First-principles data

r2SCAN gives Ga2CoHf6 [P-62m, No. 189] (pressurized to 8 GPa) a lattice constant a of 7.576 Å, a lattice constant c of 3.250 Å, a density of 13.05 g/cm³ and a mean distance to the nearest neighbour of 2.682 Å. r2SCAN predicts that Ni7CoB4 [Cmm2, No. 35] has a volume of 8.5 Å³ per atom. r2SCAN gives CsCl-type yttrium(III) phosphide a volume of 21.0 Å³ per atom. As measured, YP (Fm-3m) has a volume of 22.69 Å³/atom (diffraction). r2SCAN gives ZnLiNaS2 [P3m1, No. 156] (+0.75% biaxial strain parallel to (0001)) a hole mass (harmonic mean over directions) of 0.792 m_e, an energy relative to the unstrained cell of 0.739 meV/atom and a mean in-plane stress, positive in tension of 0.859 GPa. PBEsol gives Sr3GeO [Pnma] (+0.75% biaxial strain in the (001) plane) a calculated band gap of 0.32 eV. PBEsol gives Co2Rh3 [Cmmm, No. 65] a lowest optical phonon at the zone centre (negative if imaginary) of 124.9 cm⁻¹. SCAN+rVV10 gives borane trimethylamine complex [R3m, No. 160] a volume of 7.4 Å³ per atom. Experiment gives it a volume of 8.25 Å³/atom (150 K, diffraction). PBEsol gives MoNi7 [P-6m2] (+1% biaxial strain in the (0001) plane) a volume of 11.1 Å³ per atom. HSE06 predicts that Ba2CPNIBr [Pm, No. 6] has a calculated smallest direct gap of 3.766 eV. r²SCAN+D3(BJ) gives C3Te2 [Cmce, No. 64] (pressurized to 4 GPa) a density of states within about 0.4 eV of the Fermi level of 0.398 states/eV per atom. r2SCAN predicts that MgAuPd2 [P42/mmc, No. 131] (+0.5% [110] uniaxial strain) has a calculated band gap of 0.00 eV. PBEsol predicts that Pb7Sc3 [Cmmm, No. 65] has a lowest optical phonon at the zone centre (negative if imaginary) of 25.89 cm⁻¹. optPBE-vdW predicts that Au7AgPdSn3 [Imm2] has a density of states within about 0.4 eV of the Fermi level of 0.289 states/eV per atom. PBEsol predicts that Ni3Pt4 [R3, No. 146] (FM state) has a formation energy of -0.05 eV per atom. r²SCAN+D3(BJ) gives H3Se2 [P1] an electron effective mass of 0.47 electron masses. r2SCAN gives NiTa3Nb2Ru6 [P4mm] a volume of 15.2 Å³ per atom. r²SCAN+D3(BJ) gives Bi6S2Te7 [C2/m, No. 12] (-4.5% biaxial strain parallel to (100), zero out-of-plane strain) a calculated band gap of 0.47 eV. r2SCAN gives AlAuSr2 [R3m, No. 160] a volume of 36.0 Å³ per atom. r2SCAN predicts that Pb2SnS3 [P-3m1, No. 164] has a shear modulus (Hill average) of 32.78 GPa, a Young's modulus (Hill average) of 82.71 GPa, an elastic constant C11 of 98.90 GPa, an elastic constant C12 of 30.15 GPa and an elastic constant C13 of 44.03 GPa. rMS-RPBEl gives ZnN [F-43m, No. 216] a reflectance at 589 nm of 86.46 %, a refractive index at 589 nm of 0.388, an extinction coefficient at 589 nm of 3.090, a refractive index at 193 nm of 2.094 and an extinction coefficient at 193 nm of 0.469. r²SCAN0 gives Be2SrNa2F8 [R-3m, No. 166] a calculated smallest direct gap of 10.68 eV. PBEsol predicts that PbCoLu [P63/mmc, No. 194] has a calculated band gap of 0.00 eV. rSCAN gives ZnCu6O8 [Fm-3m, No. 225] (-1.5% [111] uniaxial strain) a calculated band gap of 0.00 eV. SevenNet-l3i5 (machine-learned potential) predicts that Fe4Pd3Ni [I4/mmm] has an elastic constant C44 of 44.06 GPa and a Poisson's ratio (Hill average) of 0.394.